Calculated properties

cubic Sc$_3$AsSe$_3$ [No. 221], temperature: 300 by Boltzmann equation in r2SCAN (remark: without scattering by electrons) -> directionally averaged lattice contribution to the thermal conductivity at room temperature (DFT, r2SCAN) 8.92 W m⁻¹ K⁻¹, worst-direction phonon thermal conductivity k$_{ph}$ at room temperature (Boltzmann transport, r2SCAN) 8.92 W m⁻¹ K⁻¹, r2SCAN Boltzmann-transport lattice thermal conductivity anisotropy (highest/lowest direction) at room temperature 1.00
tetragonal TcAlGe [No. 129], temperature: 300 by Boltzmann equation in r2SCAN -> directionally averaged lattice contribution to the thermal conductivity at room temperature (DFT, r2SCAN) 20.0 W m⁻¹ K⁻¹, worst-direction phonon thermal conductivity k$_{ph}$ at room temperature (Boltzmann transport, r2SCAN) 12.57 W m⁻¹ K⁻¹, r2SCAN Boltzmann-transport lattice thermal conductivity anisotropy (highest/lowest direction) at room temperature 1.89, r2SCAN BTE mode-averaged phonon linewidth normalized by frequency at room temperature 0.59 %, fraction of the phonon thermal conductivity carried by interband tunneling at room temperature (r2SCAN BTE) 1.12 %
rhombohedral NiPdO$_3$ [No. 148], temperature: 300 by Boltzmann equation in r2SCAN (remark: without scattering by spins) -> directionally averaged lattice contribution to the thermal conductivity at room temperature (DFT, r2SCAN) 25.7 W m⁻¹ K⁻¹, worst-direction phonon thermal conductivity k$_{ph}$ at room temperature (Boltzmann transport, r2SCAN) 21.36 W m⁻¹ K⁻¹, r2SCAN Boltzmann-transport lattice thermal conductivity anisotropy (highest/lowest direction) at room temperature 1.31
tetragonal MgAl$_2$SiP$_4$ [No. 82], temperature: 300 by Boltzmann equation in r2SCAN -> directionally averaged lattice contribution to the thermal conductivity at room temperature (DFT, r2SCAN) 44.4 W m⁻¹ K⁻¹, worst-direction phonon thermal conductivity k$_{ph}$ at room temperature (Boltzmann transport, r2SCAN) 40.24 W m⁻¹ K⁻¹, r2SCAN Boltzmann-transport lattice thermal conductivity anisotropy (highest/lowest direction) at room temperature 1.16, r2SCAN BTE mode-averaged phonon linewidth normalized by frequency at room temperature 0.38 %, fraction of the phonon thermal conductivity carried by interband tunneling at room temperature (r2SCAN BTE) 0.33 %
cubic Lu$_3$YO$_6$ [No. 206], temperature: 300 by Boltzmann equation in r2SCAN -> directionally averaged lattice contribution to the thermal conductivity at room temperature (DFT, r2SCAN) 12.7 W m⁻¹ K⁻¹, worst-direction phonon thermal conductivity k$_{ph}$ at room temperature (Boltzmann transport, r2SCAN) 12.72 W m⁻¹ K⁻¹, r2SCAN Boltzmann-transport lattice thermal conductivity anisotropy (highest/lowest direction) at room temperature 1.00, r2SCAN BTE mode-averaged phonon linewidth normalized by frequency at room temperature 1.30 %, fraction of the phonon thermal conductivity carried by interband tunneling at room temperature (r2SCAN BTE) 6.00 %
wurtzite BeTe [P63mc], temperature: 300 by Boltzmann equation in r2SCAN -> directionally averaged lattice contribution to the thermal conductivity at room temperature (DFT, r2SCAN) 60.2 W m⁻¹ K⁻¹, worst-direction phonon thermal conductivity k$_{ph}$ at room temperature (Boltzmann transport, r2SCAN) 58.08 W m⁻¹ K⁻¹, r2SCAN Boltzmann-transport lattice thermal conductivity anisotropy (highest/lowest direction) at room temperature 1.05, r2SCAN BTE mode-averaged phonon linewidth normalized by frequency at room temperature 0.25 %, fraction of the phonon thermal conductivity carried by interband tunneling at room temperature (r2SCAN BTE) 0.05 %
orthorhombic MgZn$_2$O$_3$ [No. 44], temperature: 300 by Boltzmann equation in r2SCAN -> directionally averaged lattice contribution to the thermal conductivity at room temperature (DFT, r2SCAN) 34.5 W m⁻¹ K⁻¹, worst-direction phonon thermal conductivity k$_{ph}$ at room temperature (Boltzmann transport, r2SCAN) 29.74 W m⁻¹ K⁻¹, r2SCAN Boltzmann-transport lattice thermal conductivity anisotropy (highest/lowest direction) at room temperature 1.37, r2SCAN BTE mode-averaged phonon linewidth normalized by frequency at room temperature 1.00 %, fraction of the phonon thermal conductivity carried by interband tunneling at room temperature (r2SCAN BTE) 0.00 %
LiAlO2 [I-42d], temperature: 300 by Boltzmann equation in r2SCAN -> directionally averaged lattice contribution to the thermal conductivity at room temperature (DFT, r2SCAN) 30.1 W m⁻¹ K⁻¹, worst-direction phonon thermal conductivity k$_{ph}$ at room temperature (Boltzmann transport, r2SCAN) 26.32 W m⁻¹ K⁻¹, r2SCAN Boltzmann-transport lattice thermal conductivity anisotropy (highest/lowest direction) at room temperature 1.43, r2SCAN BTE mode-averaged phonon linewidth normalized by frequency at room temperature 0.70 %, fraction of the phonon thermal conductivity carried by interband tunneling at room temperature (r2SCAN BTE) 2.00 % [experiment: LiAlO2 (P41212): thermal conductivity 13.5 W/(m K) (300 K, experimental value quoted from Ortiz et al.)]